r2SCAN meta-GGA predicts that monoclinic K5AuBr4 [C2/m] (lattice parameters set to K5AuCl4 values) has a static dielectric constant of 4.4.
r2SCAN meta-GGA predicts that half-Heusler ScAuPb (remark: without LO-TO splitting) has an ω_max(Γ) of 182 cm^-1.
DFT (PBEsol) gives FrCsAgGaCl6 [F-43m] (remark: without LO-TO splitting) an ω_max(Γ) of 271 cm^-1.
HISS gives orthorhombic In3Ga2P3As2 [Imm2] (ε_biax = +2% in the (001) plane) a calculated minimum direct band gap of 1.533 eV, an E_strained − E_unstrained of 6.862 meV atom⁻¹ and a mean in-plane stress σ∥ (positive = tensile) of 2.233 GPa.
DFT-LDA gives cubic Pb2AlTaO6 [Fm-3m] a volume of 11.7 Å3/atom.
DFT (PBEsol) gives Mg2Pb3S3Se2 [R-3m] (remark: without LO-TO splitting) an ω_max(Γ) of 293 cm^-1.
HSE06 hybrid DFT predicts that trigonal Li2AlO2F [P-3m1] has a calculated minimum direct band gap of 8.785 eV.
SevenNet-l3i5 (machine-learned potential) predicts that trigonal CsRbTeF6 [P3] (remark: without LO-TO splitting) has an ω_max(Γ) of 483 cm^-1.
optB88-vdW predicts that tetragonal ZrAuAg2 [I-4m2] has a near-Fermi-level density of states (DOS, window half-width ≈ 0.2 eV) of 0.684 states/eV per atom and an avg. Fermi velocity vF of 4.041 10⁵ m/s.
SevenNet-l3i5 (machine-learned potential) predicts that tetragonal ordered Ta1.75Nb0.25Mo [I4/mmm] has a heat of formation of -0.12 eV/atom.
DFT (PBEsol) gives rhombohedral Cs2KInCl6 [R-3] a mean clamped-ion dielectric constant of 2.787, a mean long-wavelength refractive index of 1.669 and an optical birefringence (extraordinary minus ordinary) of 0.004.
PBEsol+D3(BJ) gives cubic CsLiSO4 (caesium lithium sulphate) [F-43m] a volume of 16.4 Å3/atom. When CsLiSO4 (Pnma) is measured, the volume is 16.19 Å³/atom (diffraction).
MS1 predicts that tetragonal MgBeSi2P4 [I-4] has a heat of formation of -0.44 eV/atom.
HSE06 hybrid DFT predicts that MnCoZn4 [P4/mmm] (remark: doubtful) has a volume of 14.4 Å3/atom.
r2SCAN meta-GGA predicts that V4MoAl [P4/mmm] (at 6 GPa) has an a of 3.047 Å, a cell parameter along the c axis of 8.713 Å, a ρ_calc of 6.705 g/cm³, a ⟨dNN⟩ of 2.564 Å, a minimum first-shell coordination distance d_min of Al of 2.631 Å and a longest center-to-vertex distance in the Al coordination polyhedron of 3.047 Å.
r2SCAN meta-GGA predicts that pyrochlore Lu2V2O7 ([110] axis strained uniaxially by -1.2%) has a calculated band gap of 0.00 eV.